RhCrNb2 in P4/mmm was studied in RPA@r²SCAN, where its formation energy per atom equals -0.19 eV atom⁻¹.

Within vdW-DF-cx, InNb in R-3m (remark: doubtful: it includes the strain energy of another functional's geometry) is found to have a formation energy per atom of 0.28 eV atom⁻¹.

RhTa6Sb in P-4m2 (superlattice, 2/2 stacking) was studied in r2SCAN, where its formation energy per atom equals -0.21 eV atom⁻¹.

Cd2Cs2PSb in P4mm was studied in PBEsol, where its formation energy per atom equals -0.36 eV atom⁻¹.

VNbZr2C2N2 in P2/m (superlattice, 2/2 stacking) was studied in TPSS (remark: doubtful: it includes the strain energy of another functional's geometry), where its formation energy per atom equals -1.03 eV atom⁻¹.

Within LDA, A15 AuTa3 (remark: doubtful: it includes the strain energy of another functional's geometry) is found to have a formation energy per atom of -0.05 eV atom⁻¹.

Al3Zr2 in Fdd2 was studied in vdW-DF3-opt1 (remark: doubtful: it includes the strain energy of another functional's geometry), where its formation energy per atom equals -0.53 eV atom⁻¹. In experiments on Al3Zr2 (Fdd2), the formation enthalpy is -298 kJ/mol (orthorhombic Al3Zr2 type (oF40), 298 K, solution calorimetry in liquid Al).

InAgSe2 in R-3m was studied in PBEsol, where its formation energy per atom equals -0.33 eV atom⁻¹. Measurements on InAgSe2 (I-42d) find a formation enthalpy of -241.8 kJ/mol.

Within RPA@r²SCAN, InAlPt in P4/nmm (superlattice, 1/1 stacking) is found to have a formation energy per atom of -0.71 eV atom⁻¹.

Within MACE-MPA-0 (machine-learned potential), NbTaBa2O6 in Pmma (superlattice, 2/2 stacking) is found to have a formation energy per atom of -2.96 eV atom⁻¹.

BiInCdSe in R3m was studied in r2SCAN, where its formation energy per atom equals -0.36 eV atom⁻¹.

MoCoTa in Imma (superlattice, 1/1 stacking) was studied in RPA@PBEsol (remark: doubtful: it includes the strain energy of another functional's geometry), where its formation energy per atom equals 0.00 eV atom⁻¹.